With r2SCAN, we obtain for BiSb3 [P2/m] an atomic volume of 33 Å^3/atom.

With r2SCAN+rVV10, we obtain for monoclinic Sb₂Te₃ [C2/m, No. 12] an atomic volume of 33 Å^3/atom. In the lab, Sb2Te3 (R-3m) shows a volume of 31.97 Å³/atom (302 K, diffraction).

Calculations on monoclinic SrAs₂(10-2) [P2₁/c, No. 14] with r2SCAN+rVV10 yield a surface energy per unit area of 0.7 J/m².

Calculations on trigonal Li₁₈ZnNi₃Mn₄(CO₃)₈F₁₈ [P3, No. 143] with HSE06 yield a calculated bandgap of 2.1 eV.